Computed values

compound  space group  case  theory  remark  result  experimental value
Ge₉Sn  R3m, #160  -3.6% uniaxial strain along [1-100], other dimensions held  DFT (PBEsol)  doubtful: the k-mesh, or the interpolation on it, may be too coarse  density of states within about 0.2 eV of the Fermi level 0.056 states/eV per atom  -
MoTe₄W  P6̄m2, #187  -  PET-OMat-S+D3(BJ) (machine-learned potential)  -  shear modulus (Hill average) 33.80 GPa; Young's modulus (Hill average) 83.07 GPa; elastic constant C11 126.3 GPa; elastic constant C12 38.97 GPa; elastic constant C13 21.53 GPa; elastic constant C33 68.86 GPa  -
CV₂  P3̄m1, #164  -  r2SCAN meta-GGA  -  density of states within about 0.2 eV of the Fermi level 0.410 states/eV per atom; mean Fermi velocity 2.429 10⁵ m/s  -
As₂BGa  P6̄m2, #187  -  r2SCAN+rVV10  -  theoretical band gap 0.33 eV  -
Co₃Si₅Zn  P3m1, #156  +2.4% biaxial strain in the (0001) plane  DFT (PBE)  -  volume 13.5 Å³ per atom  -
Mo₂S₅Se₃W₂  -  nanosheet, +1.2% uniaxial strain in its plane, at right angles to a shortest lattice vector  GFN1-xTB (tight binding)  -  hole mass (harmonic mean over directions) 1.407 m_e; energy relative to the unstrained cell 1.249 meV/atom; uniaxial stress, positive in tension 1.069 N/m  -
Co₄Fe₅Ni  R3̄m, #166  +0.75% biaxial strain in the (0001) plane  DFT (PBEsol)  doubtful: the average over energy may be far from the value at the Fermi level itself, and can even change the other way  density of states within about 0.2 eV of the Fermi level 1.020 states/eV per atom; spin polarisation near the Fermi level -71.07 %  -
α-Th  -  started as fcc  r2SCAN+rVV10  -  volume 32.0 Å³ per atom  volume = 32.86 Å³/atom (diffraction)
wurtzite GaSb  -  -  PET-OMat-S+D3(BJ) (machine-learned potential)  -  volume 28.8 Å³ per atom  -
orthorhombic-I HfO₂  Pbca, #61  -  DFT (PBEsol)  -  volume 11.3 Å³ per atom  volume = 11.04 Å³/atom (diffraction)
BrCrS  Pmmn, #59  at 2 GPa  DFT-LDA  -  volume 19.5 Å³ per atom  -
MnNaO₂  P1̄, #2  -  PBEsol+U  -  largest spin moment on one atom 3.810 μB  ordered moment = 2.92 μB (for Mn, neutron powder diffraction)
CoPdNi  P3m1  -  r2SCAN meta-GGA  -  density of states within about 0.2 eV of the Fermi level 1.023 states/eV per atom; mean Fermi velocity 3.467 10⁵ m/s; spin polarisation near the Fermi level -72.16 %; largest spin moment on one atom 2.025 μB  -
Rh5B4  P63/mmc  +2% uniaxial strain along [11-20]  DFT (PBEsol)  -  lattice constant a 3.324 Å; lattice constant c 19.82 Å; density 9.661 g/cm³; mean distance to the nearest neighbour 2.108 Å; shortest distance from Rh to its first shell of neighbours 2.063 Å; longest distance from Rh to its first shell of neighbours 2.301 Å  unstrained Rh5B4 (hexagonal, P63/mmc): a = 3.306, c = 20.394 Å, density = 9.6 g/cm³ (theoretical density from lattice)
Tl5GaBi6  I4/mmm  -  PET-OMAD-S (machine-learned potential)  -  formation energy 0.05 eV per atom  -
CoMnNi₆  Pmm2, #25  +3% uniaxial strain along [001]  DFT (PBE)  -  lattice constant a 4.050 Å; lattice constant b 4.966 Å; lattice constant c 4.494 Å; density 8.560 g/cm³; mean distance to the nearest neighbour 2.459 Å; shortest distance from Ni to its first shell of neighbours 2.422 Å  -